Calculated properties

[SCAN] InPbGaF6 (space group P312), on the lattice of InCdGaF6: calculated smallest direct gap = 3.465 eV
[HISS] C12H12N2Te2 (space group P-1), at 4 GPa: calculated smallest direct gap = 2.044 eV, hole mass (harmonic mean over directions) = 0.804 m_e
[HSE06+D3] Cl (space group No. 217): calculated smallest direct gap = 3.778 eV
[r²SCAN+D3(BJ)] C6H8O2 (space group C2/c), at 4 GPa: calculated smallest direct gap = 2.704 eV
[HSE06@PBE] ZrHfO2Se2 (space group No. 25), P = 10 GPa: calculated smallest direct gap = 1.807 eV
[AK13] C5H3I2N (space group No. 42), P = 1 GPa: calculated smallest direct gap = 3.665 eV
[PBEsol0] Ag2MgSiSSe3 (space group No. 8): calculated smallest direct gap = 2.544 eV
[WC] AgKO2 (space group No. 47), (001) plane strained biaxially by -1%: calculated smallest direct gap = 1.284 eV
[HSE06+D3] gamma-GaSe, +1.6% strain applied along the [1-100] axis: calculated smallest direct gap = 1.742 eV, energy relative to the unstrained cell = 1.559 meV/atom, uniaxial stress, positive in tension = 1.453 GPa [measured: unstrained GaSe (R3m): band gap 2.0 eV]
[mBJ] cubic TaKO3, [110], [001] shear strain component = +0.75%: calculated smallest direct gap = 4.224 eV [measured: unstrained TaKO3 (Pm-3m): smallest direct gap 4.15 eV (295 K, spectroscopic ellipsometry)]
[GGA-PBEsol] Cd4OS3 (space group No. 31): calculated smallest direct gap = 0.630 eV
[N12] Al2Ga2BaO7 (space group No. 155): calculated smallest direct gap = 3.169 eV